Computed values

Within GGA-PBEsol, the (11-20) facet of InGa4P5 [R3m] (thickness t = 7.8 Å) is found to have an EA of 4.17 eV.
As substituting for Se (next to 3 In) in InGaSeTe [P3m1] (1 in 8) was studied in PBE+D3(BJ), where its energy of substitution equals 1.40 eV.
Within HSE06@PBE, a (010)-cut slab of K2Au2GeSe4 (roughly 10 angstroms thick, using the ordered phase's crystallographic axes, outermost selenium atoms replaced by tellurium) is found to have an EA of 3.56 eV.
Within r²SCAN+rVV10, the (110) surface of tetragonal CrB [I41/amd] (5.1 Å film) (remark: doubtful) is found to have a density of states within about 0.2 eV of the Fermi energy of 0.689 states/eV per atom.
Within DFT-LDA, a freestanding sheet of Bi2SSeTe [R3m] (1 monolayer) (remark: doubtful: it includes the strain energy of another functional's geometry) is found to have an enthalpy of formation of -0.30 eV/atom.
Cd3CoSe2S2 [Amm2] was studied in PET-OMat-S (machine-learned potential), where its aggregate shear-wave velocity V_S equals 1.880 km s⁻¹ and its Debye temperature from elastic constants equals 212.9 K.
Within HSE06 hybrid DFT, zinc metasilicate [Cm] is found to have a calculated bandgap energy of 2.83 eV.
The (11-20) facet of Na5Cl4Br [R-3m] (thickness t = 8.0 Å) was studied in GGA-PBEsol, where its valence band maximum below the vacuum level equals 6.11 eV.
The (010) surface of CoCuSi2 [Pmn21] (15.5 Å film) was studied in GGA-PBE, where its density of states within about 0.2 eV of the Fermi energy equals 0.407 states/eV per atom.
Within GGA-PBE, a neutral Y antisite on the Co site (YCo) in YScCo4B4 [P4/mmm] (40-atom host supercell) is found to have a density of states within about 0.4 eV of the Fermi energy of 0.541 states/eV per atom.
Within GGA-PBE, the (100) surface of HfCoNiSi2 [I-4m2] (3.7 Å film) is found to have a density of states within about 0.2 eV of the Fermi energy of 0.580 states/eV per atom.
Experimentally, bulk InSe (P63/mmc) has a band gap of 1.34 eV (single crystal, 17 K, optical absorption edge). Within HSE06@PBE, a freestanding sheet of beta-indium monoselenide [P6_3/mmc] (1 monolayer) is found to have a calculated E_g (direct) of 2.397 eV.
A freestanding sheet of SnSb2Te4 was studied in GGA-PBEsol, where its valence band maximum below the vacuum level equals 4.86 eV.
A freestanding sheet of hexagonal gallium telluride [P6_3/mmc] (3-layer) was studied in PBE+D3, where its EA equals 4.19 eV.
Within MACE-MPA-0+D3(BJ) (machine-learned potential), a freestanding sheet of BiSb3Te6 [Pm] (1 monolayer) is found to have a cleavage energy E_cl of 0.50 J/m².
The (010) facet of SiCO4 [Cc] (thickness t = 7.8 Å) was studied in PBE+D3 (remark: doubtful: it includes the strain energy of another functional's geometry), where its γ_surf equals -0.07 J/m².
Within GGA-PBE, VWCo2Si2 [Pmc2_1] is found to have a density of states within about 0.4 eV of the Fermi energy of 0.715 states/eV per atom.
Within GGA-PBEsol, Al5SbPAs3 [Cm] is found to have an average distance between P and its 4 nearest neighbours of 2.401 Å and an average distance between Sb and its 4 nearest neighbours of 2.624 Å.
The (11-20) facet of B2NP [R3m] (thickness t = 4.3 Å) was studied in GGA-PBEsol, where its γ_surf equals 1.11 J/m².
A neutral Mo vacancy defect (VMo) (site 2 of 3) in WMo3Te8 [Pmm2] (vs. pure elements, 24 atoms/cell) was studied in PET-OMat-S (machine-learned potential) (remark: doubtful: it includes the strain energy of another functional's geometry), where its E_f equals 2.79 eV.
Within PBE+D3(BJ), Sn-site Ga (GaSn) in zeta′-Au5Sn (on 1 of 4 sublattice sites) (remark: doubtful) is found to have a density of states within about 0.4 eV of the Fermi energy of 0.287 states/eV per atom.
Within DFT-LDA, InAlO3 [C2/m] (remark: doubtful: it includes the strain energy of another functional's geometry) is found to have an enthalpy of formation of -2.59 eV/atom.
Ru substituting for Co (8-fold site) in Fe5Co4Pd [P4/mmm] (25% Ru) was studied in GGA-PBEsol, where its density of states within about 0.4 eV of the Fermi energy equals 1.029 states/eV per atom, its near-E_F spin polarization equals -40.40 %, its M_tot per cell equals 17.73 μ_B and its maximum local spin moment equals 2.769 μ_B.
S substituting for C (site 2 of 2) in Si4CGe3 [Pm] (1 in 4) was studied in GGA-PBEsol (remark: doubtful: it includes the strain energy of another functional's geometry), where its energy of substitution equals -1.49 eV.
CaGa4 [C2/m] was studied in PBEsol+D3, where its calculated bandgap energy equals 0.00 eV.
Within PBE+D3(BJ), a freestanding sheet of Bi2Sb2Te5Se [Cm] (1 monolayer) is found to have a mean nearest-neighbour (NN) spacing of 2.989 Å, a thickness excluding van der Waals radii of 7.565 Å, a lattice constant a of 4.257 Å and a lattice constant b of 7.372 Å.
The (001) surface of BaTeO3 [P21/m] (13.5 Å film) was studied in DFT-LDA (remark: doubtful: it includes the strain energy of another functional's geometry), where its γ_surf equals 0.30 J/m².
Within GGA-PBE, a freestanding sheet of BiSbSeSTe is found to have an EA of 4.70 eV.
The (110) facet of TiAu4 [I4/m] (thickness t = 9.1 Å) was studied in WC (remark: doubtful: it includes the strain energy of another functional's geometry), where its γ_surf equals 1.43 J/m².
As measured, In0.5Ga0.5N (alloy, wurtzite, P63mc) has a band gap of 1.75 eV (film, 295 K, optical absorption). Within PBE0@PBE, a neutral Ga antisite on the In site (GaIn) (site 3 of 3) in InGaN2 [P3m1] (36-atom host supercell) is found to have a calculated largest eigenvalue gap in the neighborhood of the Fermi level of 2.083 eV and a calculated gap between the highest occupied and lowest unoccupied levels of 2.083 eV.
The (001) surface of Co2Cu2Al [I4/mmm] (14.6 Å film) was studied in GGA-PBE, where its mean nearest-neighbour (NN) spacing equals 2.459 Å, its slab thickness d between the centres of the outermost atoms equals 13.02 Å and its shortest interatomic distance d_min equals 2.439 Å.
Experimentally, SnO2 (P42/mnm) has an electron affinity of 4.5 eV. Within r2SCAN meta-GGA, the (0001) facet of tin dioxide [P3_221] (thickness t = 14.6 Å) is found to have an EA of 5.52 eV.